According to r2SCAN+U+rVV10, CuRh2O6 (Pnnm) has a heat of formation of -0.79 eV/atom.
At the r2SCAN level, the (011) surface plane of triclinic ordered Na0.5Li0.5LuN4O12 (P1, no. 1) (remark: perhaps lowered by a distortion) shows a surface formation energy of 0.18 J/m2.
At the r2SCAN+rVV10 level, NdPd3H4 (P63/mmc) shows a D_calc of 9.05 g/cm^3, an energy relative to competing phases of 26 meV atom⁻¹ and a DOS at EF of 0.25 per eV per atom.
According to r2SCAN, Ti6Fe7Zn5 (R-3m) has a maximum magnetic moment on an individual atom of 2.66 Bohr magnetons, a μ_0M_s of 0.41 T and a spin polarization ratio at the Fermi energy (absolute value) of 0.00 %.
According to B3LYP, tetragonal Rh2WO6 (P42/mnm, no. 136) has a theoretical Eg of 1.57 eV.
According to r2SCAN+U+V (U and V by linear response), orthorhombic FeSiN2 (Pna21, no. 33) (element: Fe) has a largest magnetic moment on any atom calculated with r2SCAN+U+V of 3.35 Bohr magnetons.
According to r2SCAN+U, monoclinic Cs23Ca3GdNi4F48 (Cm, no. 8) (remark: the magnetic order is undecided) has a magnetic moment of 0.09 μB per atom.
According to r2SCAN+rVV10, Mo3PtP5 (Pnma) (no spin) has a volume per atom of 16.0 Å3/atom.
According to r2SCAN, monoclinic Tl5PbSi3 (P21/m, no. 11) has a magnetic moment of 0.00 μB per atom.
At the r2SCAN+rVV10 level, monoclinic Ni2Sb2Te5 (Cm, no. 8) shows a D_calc of 7.24 g/cm^3, an energy relative to competing phases of 55 meV atom⁻¹, a cohesive energy per atom of 3.26 eV/atom and a DOS at EF of 0.39 per eV per atom.
At the r2SCAN+rVV10 level, rhombohedral Ni2SiTe4 (R-3m, no. 166) shows a volume per atom of 22.0 Å3/atom.
At the HSE06 with spin-orbit coupling level, orthorhombic LiBiS2 (Pnma, no. 62) shows a ΔEg (smallest vertical gap minus band gap, HSE06 with SOC) of 0.14 eV and a HSE06 energy gap without minus with spin-orbit interaction of 0.38 eV.
According to HSE06, monoclinic K3Mg2Mn4Zn6P9 (C2/m, no. 12) has a theoretical lowest direct bandgap of 1.05 eV.
According to r2SCAN+rVV10, XeBr2 (Pmma) has a magnetic moment of 0.00 μB per atom.
According to r2SCAN, orthorhombic ScNi (Cmcm, no. 63) has a heat of formation of -0.44 eV/atom. In the lab, ScNi (Pm-3m) shows a formation enthalpy of -89.3 kJ/mol (give or take 0.024, by direct synthesis calorimetry).
According to r2SCAN, orthorhombic Li6Al3TaF20 (Cmm2, no. 35) has a volume per atom of 10.4 Å3/atom.
At the r2SCAN+rVV10 level, monoclinic CoTiMoS6 (Pm, no. 6) shows a volume per atom of 17.1 Å3/atom.
According to r2SCAN, hexagonal ScTi2Mn (P63/mmc, no. 194) has a maximum magnetic moment on an individual atom of 3.77 Bohr magnetons, a μ_0M_s of 0.40 T, a spin polarization ratio at the Fermi energy (absolute value) of 19 % and an energy gain of the FM state over the most stable alternative spin configuration of 59 meV per magnetic atom.
According to r2SCAN, the (001) surface of TaPtCu (Pnma) has a WF of 5.12 eV.
According to HSE06, trigonal Mg2Fe2Re2O9 (P-3c1, no. 165) has a theoretical Eg of 1.84 eV.
At the r2SCAN+U+rVV10 level, orthorhombic W3O8 (Cmmm, no. 65) shows a magnetic moment of 0.07 μB per atom.
At the r2SCAN level, tetragonal Ag4RuO5 (P4/mbm, no. 127) shows a maximum magnetic moment on an individual atom of 0.98 Bohr magnetons, a μ_0M_s of 0.00 T, a spin polarization ratio at the Fermi energy (absolute value) of 0.00 % and an energy gain of the FM state over the most stable alternative spin configuration of -97.7 meV per magnetic atom.
At the r2SCAN level, trigonal VSi3C3H2S2 (P3m1, no. 156) (remark: the magnetic order is undecided) shows a maximum magnetic moment on an individual atom of 0.71 Bohr magnetons, a μ_0M_s of 0.06 T, a spin polarization ratio at the Fermi energy (absolute value) of 12 % and an energy gain of the FM state over the most stable alternative spin configuration of 0.0 meV per magnetic atom.
According to r2SCAN, monoclinic NbOF (P2/m, no. 10) (remark: the magnetic order is undecided) has a magnetic moment of 0.00 μB per atom.
According to PET-MAD, harmonic, on a structure that the potential relaxed and DFT didn't, orthorhombic BaInNb2N5 (Pna21, no. 33) has a frequency of the softest zone-centre optic mode with a machine-learning interatomic potential (negative when imaginary) of 33 cm-1, a maximum phonon frequency at Γ from a machine-learned interatomic potential (no NAC) of 939 cm-1, a lowest phonon frequency at cell-doubling wavevectors from a machine-learning potential (negative if imaginary) of -8 cm-1 and a highest phonon frequency from a machine-learned interatomic potential of 939 cm-1.
At the r2SCAN+rVV10 level, rhombohedral Bi shows a volume per atom of 35.5 Å3/atom. Measurements on it find a volume of 35.39 Å³/atom (diffraction).
According to PBEsol, the (013) surface of MnTh2N3 (Immm) has a surface formation energy of 1.60 J/m2.
According to r2SCAN, the (100) surface plane of orthorhombic NdMo2O7 (Cmcm, no. 63) has a surface formation energy of 0.08 J/m2.
According to r2SCAN+U, rhombohedral Ba6Ni5O15 (R32, no. 155) (remark: the magnetic order is undecided) has a maximum magnetic moment on an individual atom of 1.69 Bohr magnetons, a μ_0M_s of 0.06 T and an energy gain of the FM state over the most stable alternative spin configuration of 0.0 meV per magnetic atom.
According to r2SCAN+rVV10, tetragonal TiMnAuP (P4/mmm, no. 123) has a volume per atom of 15.8 Å3/atom.
According to r2SCAN+U, monoclinic YNiNbO5 (Pc, no. 7) (remark: the magnetic order is undecided) has a magnetic moment of 0.25 μB per atom.
At the PBE0 level, AlBO3 (C2/c) shows a volume per atom of 7.5 Å3/atom. Measurements on AlBO3 (R-3c) find a volume of 7.91 Å³/atom (diffraction).